Calculated properties

Experiment gives InGaO3 (P63/mmc) a volume of 11.42 Å³/atom (diffraction). With SevenNet-0 (machine-learned potential), we obtain for InGaO₃ (space group R3̄c, no. 167) a volume of 11 A^3/atom.

Calculations on Cd₃SeTe₂ (space group Imm2, no. 44) with PET-MAD-S 1.6+D3(BJ) (machine-learned potential) yield a volume of 32 A^3/atom.

Calculations on AgCuPtSn (space group F-43m) with LDA yield a mean density of states in a window of roughly ±0.2 eV centred on E_F of 0.339 states/eV per atom and a Fermi velocity averaged over the Fermi surface of 9.702 10⁵ m/s.

Calculations on vacancy-ordered double perovskite Rb₂MoCl₆ with GGA-PBEsol (remark: without LO-TO splitting) yield a highest optical phonon frequency at Γ of 335 cm⁻¹.

With PW91, we obtain for Bi2ScTiO6 (space group I4/m) a computed band-gap energy of 0.0 eV.

Calculations on Hf₂Ta₃C₅ (space group R3̄m, no. 166) with GGA-PBEsol yield a bulk modulus of 306 GPa.

With LDA, we obtain for an ultrathin sheet of In₆TeS₂Se₃ (in-plane ε_xx = ε_yy = +1.2%) an electron affinity of 4.9 eV.

With GGA-PBE, we obtain for lutetium scandate (space group Pnma, no. 62) a density of 7.249 g/cm^3, an avg. NN distance r_NN of 2.122 Å, an a-axis lattice constant of 5.693 Å, a lattice parameter b of 7.999 Å, a lattice parameter c of 5.390 Å and an average distance from the Lu site to its 8 nearest neighbors of 2.477 Å.

In experiments on Ag (Fm-3m) at ambient pressure, the volume is 16.87 Å³/atom (diffraction). Calculations on Ag (space group Fm-3m) (at 4.5 GPa) with PBE+D3(BJ) yield a volume of 16 A^3/atom.

With LDA, we obtain for an ultrathin sheet of Mo₂Ta₂Se₃Te₅ a mean density of states in a window of roughly ±0.2 eV centred on E_F of 0.426 states/eV per atom.

With r²SCAN, we obtain for Y-123 (YBa₂Cu₃O₇) (remark: doubtful) a mean density of states in a window of roughly ±0.4 eV centred on E_F of 0.280 states/eV per atom.

With SevenNet-l3i5+D3(BJ) (machine-learned potential), we obtain for ordered Hg₀.₅Mg₀.₅S (space group P3m1, no. 156) a softest optical mode frequency at q = 0 (negative if unstable) of 47.83 cm⁻¹.

Calculations on ScOBiS₂ (space group P4/nmm, no. 129) with MACE-MPA-0+D3(BJ) (machine-learned potential) yield a ΔH_f of -1.7 eV/atom.

With GGA-PBEsol, we obtain for ordered Hf₀.₂₅Zr₀.₇₅O₂ (space group C222, no. 21) an ε_s of 15.

Measurements on unstrained Si3N4 (P31c) find a volume of 10.49 Å³/atom (diffraction). With GFN1-xTB (tight binding), we obtain for alpha-silicon nitride (space group P31c, no. 159) ((0001) in-plane biaxial strain of +2%) a volume of 12 A^3/atom.

With GGA-PBEsol, we obtain for ordered Sc₀.₅In₀.₅N (space group Pmm2, no. 25) ((001) in-plane biaxial strain of +1.5%) an elastic strain energy of 6.414 meV/atom and an average of the two in-plane principal stresses (tension taken as positive) of 5.870 GPa.